First-principles data

r2SCAN run on rhombohedral HfTi2B2C2 (space group R-3m) finished: formation energy = -1.01 eV/atom
r2SCAN+rVV10 run on BiIn4Te3 (space group Pm-3m), (110) surface finished: surface energy σ = 0.52 J/m²
HSE06 run on monoclinic K7Ba5Cu7O12 (space group Cm), temperature: 300 finished: HSE06 BTE lattice thermal conductivity κ_L in the best-conducting direction at 300 K = 1.53 W m⁻¹ K⁻¹, isotopically pure mean κ_L at 300 K (HSE06, BTE) = 1.47 W m⁻¹ K⁻¹, four-phonon scattering rate normalized to the total rate for heat-carrying phonons at 300 K (BTE at the HSE06 level) = 8.8 %, phonon mean free path at 50% cumulative lattice thermal conductivity at 300 K (BTE, HSE06) = 34.8 nm, lattice thermal conductivity κ_a at 300 K (Boltzmann transport, HSE06 hybrid functional) = 1.37 W m⁻¹ K⁻¹, HSE06-BTE κ_l ∥ b at 300 K = 1.53 W m⁻¹ K⁻¹
r2SCAN run on Hf3InB4 (space group P-6m2) finished: bulk modulus = 184 GPa
r2SCAN run on BaMg2N2 (space group P-3m1), (0001) surface finished: surface energy σ = 0.67 J/m²
HSE06+D3 run on rhombohedral (NF3)(CF4) (space group R3m) finished: calculated bandgap energy = 9.20 eV
r2SCAN+U run on tetragonal Cu2ZnO4 (space group I4_1/a) finished: elastic shear modulus = 57 GPa
HSE06 run on tetragonal BAs (space group P4_2/mnm) finished: calculated smallest direct gap = 1.83 eV, calculated band gap including spin-orbit coupling = 1.26 eV [lab value: BAs (F-43m): smallest direct gap 4.12 eV (298 K, ellipsometry); BAs (zincblende, F-43m): band gap 1.82 eV]
HSE06 run on orthorhombic CoIrSb6 (space group Pccm) finished: calculated bandgap energy = 0.55 eV
r2SCAN run on monoclinic BiInSe2 (space group C2) finished: formation energy = -0.43 eV/atom
r2SCAN+rVV10 run on alpha-MgAgSb finished: calculated bandgap energy = 0.27 eV [lab value: band gap 0.16 eV (estimate from experiment)]
r2SCAN run on hexagonal La4InO3 (space group P6_3/mmc) finished: average volume per atom = 21.1 Å³ per atom
r2SCAN run on tetragonal MoTc2Ga (space group P4_2/mmc) finished: calculated bandgap energy = 0.00 eV
r2SCAN run on hexagonal Sc2WB6 (10-11) (space group P6_3/mmc) finished: surface energy σ = 2.95 J/m²
HSE06 run on monoclinic CuScO2 (space group P2/c) finished: formation energy = -2.47 eV/atom
r2SCAN+U run on CaCo5O10 (space group C2/c) finished: formation energy = -1.32 eV/atom
r2SCAN run on β-cristobalite-type GeO2 (space group I-42d), temperature: 300 finished: phonon thermal conductivity along the c axis at 300 K from r2SCAN Boltzmann transport calculations = 8.09 W m⁻¹ K⁻¹ [lab value: GeO2 (P42/mnm): thermal conductivity 52.9 W/(m K) (film, 1100 nm, along c, 300 K, time-domain thermoreflectance)]
HSE06 run on hexagonal Mo4BS8Br3 (space group P-6) finished: calculated smallest direct gap = 2.15 eV
r2SCAN run on Tm3As2S3 (space group I4/mmm) finished: average volume per atom = 20.8 Å³ per atom
PBEsol run on orthorhombic TiVO4 (space group Cmmm) finished: largest atomic magnetic moment = 0.73 Bohr magnetons, saturation magnetization = 0.19 T, unsigned degree of spin polarisation at E_F = 100 %, E(lowest non-FM order) − E(FM) = 22 meV per magnetic atom
r2SCAN run on orthorhombic ReIrGeSi2 (space group Pbcn) finished: calculated bandgap energy = 0.44 eV
r2SCAN run on MgAg4Zn3 (space group Im-3m) finished: formation energy = -0.07 eV/atom
r2SCAN run on tetragonal CsSrBi (space group P4/nmm) finished: formation energy = -0.91 eV/atom
r2SCAN+rVV10 run on triclinic Au2SbAsTe2 (space group P1) finished: density = 8.89 g/cm^3, E_hull (compound itself excluded from the hull) = 18 meV atom⁻¹, atomization energy per atom = 3.15 eV/atom, N(E_F) = 0.18 per eV per atom